Computed values

* orthorhombic ordered AuBr0.5Cl0.5 (#51), temperature: 300, carriers: holes, doping: 19: derived from HSE06 and from r2SCAN's bands with HSE06's correction to the gap (with spin-orbit coupling) calculated band gap with SOC 2.51 eV
* monoclinic Al2ZnAs4 (#4), temperature: 300, bands: hse06, carriers: holes, doping: 19: derived from HSE06 and from r2SCAN's bands fitted to HSE06's (with spin-orbit coupling) calculated band gap with SOC 1.77 eV
* KTaN2 (I-42d), temperature: 300, bands: hse06, carriers: holes, doping: 19: derived from HSE06 and from r2SCAN's bands fitted to HSE06's (with spin-orbit coupling) calculated band gap with SOC 3.65 eV; vs measured: KTaN2 (Pbca): band gap 2.5 eV (powder, diffuse reflectance)
* trigonal GaRbSbH (#156), temperature: 300, bands: hse06, carriers: electrons, doping: 19: derived from HSE06 and from r2SCAN's bands fitted to HSE06's (with spin-orbit coupling) calculated band gap with SOC 1.14 eV